With DFT-PBEsol, we obtain for Y2Ag2Se3S in Cm (at 6 GPa) an average volume per atom of 21.8 Å^3/atom. Calculations on KF in Fm-3m with DFT-r2SCAN yield an average volume per atom of 18.8 Å^3/atom. Experimentally, it has a volume of 19.11 Å³/atom (diffraction).